Within HSE06 hybrid DFT, Ti₄CoCu₈Al₃ (space group P4/mmm, no. 123) (-0.8% equibiaxial strain in (001)) (remark: doubtful: the cells may be in different spin or electronic states, so their differences needn't come from the stated change) is found to have a net spin moment of 0.36 Bohr magnetons per atom.
Na2SnBr4 (space group Cmmm) was studied in GGA-PBEsol, where its unit-cell edge length a equals 8.384 Å, its lattice parameter b equals 12.02 Å, its c equals 4.237 Å, its mass density equals 3.767 g cm⁻³ and its average nearest-neighbor distance equals 2.968 Å.
Within r2SCAN+D3(BJ), YAlCl₆ (space group C2, no. 5) (-2% equibiaxial strain in (001)) is found to have a volume of 25.0 Å^3/atom.
Ca₂GeTe₄ (space group P2₁/m, no. 11) was studied in HSE06 hybrid DFT, where its calculated energy band gap equals 0.60 eV.
Within PET-OMat-S (machine-learned potential), Ni₅Ag₄ (space group I4/mmm, no. 139) (remark: without LO-TO splitting) is found to have a maximum zone-center phonon frequency (no LO-TO splitting) of 232 cm⁻¹.
Within r2SCAN meta-GGA, Sc2PdAl4Ge2 (space group I4/mmm) is found to have a volume of 17.8 Å^3/atom.
Ti₂AlO₅ (space group Cmcm, no. 63) was studied in r2SCAN meta-GGA, where its volume equals 10.8 Å^3/atom.
Hg₄ZnSeTe₄ (space group I4̄m2, no. 119) (+1% equibiaxial strain in (001)) was studied in Stillinger-Weber (force field), where its volume equals 31.7 Å^3/atom.
Within GGA-PBEsol, Zr9Pd11 (space group I4/m) (at 4 GPa) is found to have a DOS within ~0.4 eV of EF of 0.855 states/eV per atom.
Mg₈SeTe₇ (space group Pmm2, no. 25) was studied in SCAN, where its calculated energy band gap equals 2.77 eV.
V2Pt2Se5Te3 (space group P3m1) was studied in rVV10, where its C33 equals 40.73 GPa, its C44 equals 17.43 GPa, its maximum atom-resolved spin moment equals 1.529 μ_B and its Poisson's ratio (Hill) equals 0.329.
KBaHgSb (space group P4̄3m, no. 215) was studied in r2SCAN meta-GGA, where its hole effective mass (harmonic mean over directions) equals 0.286 m_0, its median optical transition energy equals 2.154 eV and its energy relative to the F4̄3m ordering equals 12.57 meV atom⁻¹.
Within r2SCAN meta-GGA, Cd5Zn2Se3Te4 (space group R3m) is found to have a volume of 30.5 Å^3/atom.
NbAgSi₂ (space group P4/nmm, no. 129) was studied in LAK (remark: doubtful: it includes the strain energy of another functional's geometry), where its heat of formation equals -0.09 eV atom⁻¹.
Mo₂Sn₃S₆Se₄ (space group P3m1, no. 156) was studied in rev-vdW-DF2 (remark: doubtful: the average over energy may be far from the value at the Fermi level itself, and can even change the other way), where its DOS within ~0.4 eV of EF equals 0.351 states/eV per atom.
Ti₆CoS₂ (space group P6̄2m, no. 189) (under +3.6% shear between [0001] and [11̄00]) was studied in GGA-PBEsol, where its calculated energy band gap equals 0.00 eV.
Within GGA-PBEsol, CuAsSe4 (space group I-4) is found to have a heat of formation of 0.15 eV atom⁻¹.
Within HSE06 hybrid DFT, Hg₂ZnSb₂ (space group P3m1, no. 156) (+0.5% equibiaxial strain in (0001)) is found to have a DOS within ~0.2 eV of EF of 0.318 states/eV per atom.
Within PET-MAD-S 1.6+D3(BJ) (machine-learned potential), CsGeN (space group P4/nmm) is found to have a GH of 6.42 GPa, a Young's modulus E in the Hill approximation of 16.19 GPa, a Poisson's ratio (Hill) of 0.261, a polycrystalline longitudinal sound velocity of 2.297 km s⁻¹, a polycrystalline transverse sound velocity of 1.306 km s⁻¹ and an elastic Debye temperature θD of 135.8 K.
Within GGA-PBEsol, LaTaN₂O (space group Fmmm, no. 69) (+3% axial strain along [100] at fixed cross-section) is found to have an average electron effective mass of 0.34 m_0.
SrB₂S₄ (space group Cccm, no. 66) was studied in r2SCAN meta-GGA, where its B0 equals 48 GPa.
ZrNi₄Zn₂Ge (space group P4/mmm, no. 123) was studied in r2SCAN meta-GGA, where its mass density equals 8.504 g cm⁻³, its average nearest-neighbor distance equals 2.519 Å, its unit-cell edge length a equals 4.161 Å, its c equals 5.971 Å and its average distance from the Zr site to its 14 nearest neighbors equals 2.783 Å.
Within PET-OMat-S (machine-learned potential), Pt₆AgAu (space group P4/mmm, no. 123) (ε_biax = +3% in the (001) plane, all other strains zero) is found to have a total energy per atom referenced to zero strain of 34.56 meV atom⁻¹ and a direction-averaged in-plane stress σip (positive for tension) of 10.61 GPa.
Co2SbO6 (space group P-31m) was studied in GGA-PBEsol, where its volume equals 9.5 Å^3/atom.
Cd2SiGeO6 (space group R-3) (R-3 order with 100% unlike pairs) was studied in HSE06 hybrid DFT, where its heat of formation equals -1.80 eV atom⁻¹.
Within vdW-DF2, SnSe₂ (space group R3̄m, no. 166) (keeping the PtSe₂ lattice) is found to have a DOS within ~0.2 eV of EF of 0.123 states/eV per atom.
Ca₆In₂O (space group Fm3̄m, no. 225) (-1% equibiaxial strain in (110)) was studied in DFT-LDA, where its DOS within ~0.2 eV of EF equals 1.083 states/eV per atom.
SbSO (space group I4/mmm, no. 139) (at p = 6 GPa) was studied in r2SCAN meta-GGA, where its volume equals 16.3 Å^3/atom.
C₄HN₅ (space group P2₁/c, no. 14) (+1.6% equibiaxial strain in (010)) was studied in r2SCAN+D3(BJ), where its calculated Eg^dir equals 4.294 eV.
C₂₈H₂₄N₂O₄S₄ (space group P1̄, no. 2) (at p = 1 GPa) was studied in HSEsol, where its calculated Eg^dir equals 1.813 eV.
Within RS-DDH, ZnBr₃ (space group C2, no. 5) is found to have a calculated energy band gap of 4.27 eV.
zinc-blende MgTe was studied in SevenNet-0 (machine-learned potential), where its volume equals 34.5 Å^3/atom. Experimentally, MgTe (P63mc) has a volume of 32.42 Å³/atom (diffraction).